Computed values

GLLB-SC gives hexagonal MoSe4W in P-6m2, no. 187 (+1.2% biaxial strain in the (0001) plane) a computed energy gap of 1.21 eV. Experimentally, Mo0.5W0.5Se2 (monolayer, P63/mmc) has an optical gap of 1.63 eV (monolayer, 12 K, photoluminescence). DFT-LDA predicts that cubic nickel in Fd-3m, no. 227 (remark: doubtful) has an average volume per atom of 10.5 Å3/atom. Experiment gives Ni (Fm-3m) a volume of 10.94 Å³/atom (diffraction). r2SCAN meta-GGA gives Ag2S in Pn-3m an average volume per atom of 26.2 Å3/atom. In experiments on Ag2S (P21/c), the volume is 17.97 Å³/atom (diffraction). HSE06 hybrid DFT gives a free-standing 2D crystal of SSeSn4Te2 (remark: doubtful) a valence band maximum below the vacuum level of 4.52 eV. LAK gives trigonal NbSnTe4 in P3m1, no. 156 (on the lattice of VSnTe4) a computed energy gap of 0.00 eV. rev-vdW-DF2 gives monoclinic FeNiP2S6 in C2, no. 5 an E_f of -0.33 eV per atom. HSE06@PBE gives rhombohedral Li2NbO6Ta in R3, no. 146 (+3% uniaxial strain along [0001]) a computed minimum direct band gap of 5.451 eV. DFT (PBEsol) predicts that PdHg2Zn in Pmm2 has an average volume per atom of 17.4 Å3/atom. SevenNet-l3i5 (machine-learned potential) gives tetragonal HfO6RuSn2 in P4/mmm, no. 123 an average volume per atom of 13.4 Å3/atom. HSE06 hybrid DFT gives orthorhombic HO2Sc in Cmc21, no. 36 (at 6 GPa) a computed minimum direct band gap of 6.258 eV. DFT (PBEsol) gives orthorhombic AlAsBSb in Pmm2, no. 25 (+1% uniaxial strain along [010]) a computed energy gap of 0.00 eV. PET-OMAD-S (machine-learned potential) gives orthorhombic HfMoSi in Ima2, no. 46 an E_f of -0.59 eV per atom.